First-principles data

We ran r2SCAN on Au3Ru2Mo3O15 [#143] and found that its mean atomic volume is 13 Å³/atom.
We ran r2SCAN+U on Sr2LaCoO5 [#69] and found that its density ρ is 5.70 g/cm3 and its ΔE vs. competing phases is 42 meV/atom.
In the lab, V3Ir (Pm-3n) shows a volume of 13.70 Å³/atom (diffraction). We ran r2SCAN on V3Ir [Fm-3m] and found that its mean atomic volume is 13 Å³/atom.
When RuIr11 [#65] is calculated with r2SCAN, the density ρ is 21.68 g/cm3, the ΔE vs. competing phases is 6 meV/atom, the cohesive energy is 7.07 eV per atom and the electronic density of states at the Fermi level N(E_F) is 0.77 per eV per atom.
We ran r2SCAN on HfW4C5 [#194] and found that its rigidity modulus is 264 GPa and its elastic modulus is 639 GPa.
When NaYIrH6 [#216] is calculated with r2SCAN, the formation enthalpy is -0.5 eV per atom.
When Bi2CuInO6 [#61] is calculated with r2SCAN+rVV10, the density ρ is 8.51 g/cm3, the ΔE vs. competing phases is 30 meV/atom and the cohesive energy is 4.21 eV per atom.
When Ba2NiRuTe6 [#14] is calculated with r2SCAN, the formation enthalpy is -1.0 eV per atom.
We ran r2SCAN on Ti2Fe2GaC3 [P63/mmc] and found that its total magnetic moment per atom is 0.0 μ_B/atom.
When Tl4PbTe3 [#140] is calculated with r2SCAN+rVV10, the formation enthalpy is -0.4 eV per atom.
We ran r2SCAN on YRu2O6 [#162] and found that its largest site-resolved magnetic moment is 1.34 μB, its magnetization is 0.00 T and its E(lowest non-FM order) − E(FM) is -13.5 meV per magnetic atom.
We ran r2SCAN+rVV10 on Hg2Zn3Te5 [#5] and found that its mean atomic volume is 31 Å³/atom.
When Sc2HfNbSi2 [#115] is calculated with r2SCAN, the density ρ is 5.96 g/cm3, the ΔE vs. competing phases is 78 meV/atom, the cohesive energy is 5.70 eV per atom and the electronic density of states at the Fermi level N(E_F) is 0.59 per eV per atom.
We ran r2SCAN on WNiCu2 [#26] and found that its formation enthalpy is 0.0 eV per atom.
We ran r2SCAN+rVV10 on Fe7Ge [#12] and found that its total magnetic moment per atom is 2.2 μ_B/atom.
When the (21-32) surface of Zr5Pt3C [P63/mcm] is calculated with r2SCAN (remark: perhaps lowered by a distortion), the specific surface energy is 1.9 J m⁻².
When CsLiSn2 [Fd-3m] is calculated with r2SCAN, the density ρ is 4.07 g/cm3, the ΔE vs. competing phases is 22 meV/atom and the cohesive energy is 2.54 eV per atom.
In experiments on CdTe (P63mc), the band gap is 1.47 eV (film, UV-Vis absorption). We ran HSEsol on hexagonal CdTe [#186] and found that its theoretical E_gap is 1.6 eV.
When Ca3MoO5 [#14] is calculated with r2SCAN (remark: the magnetic order is undecided), the total magnetic moment per atom is 0.2 μ_B/atom.
When ZrV2O4 [#227] is calculated with r2SCAN+U, the total magnetic moment per atom is 0.0 μ_B/atom.
When a (213)-oriented Mn4Rh2IrPt surface [#139] is calculated with r2SCAN, the specific surface energy is 2.3 J m⁻².
When Co2PtS3 [P-4m2] is calculated with r2SCAN+rVV10, the formation enthalpy is -0.5 eV per atom.
We ran r2SCAN+rVV10 on Ga2MoSe6 [P1] and found that its formation enthalpy is -0.6 eV per atom.
When Nb3Fe3C [#227] is calculated with PBEsol, the theoretical E_gap is 0.0 eV.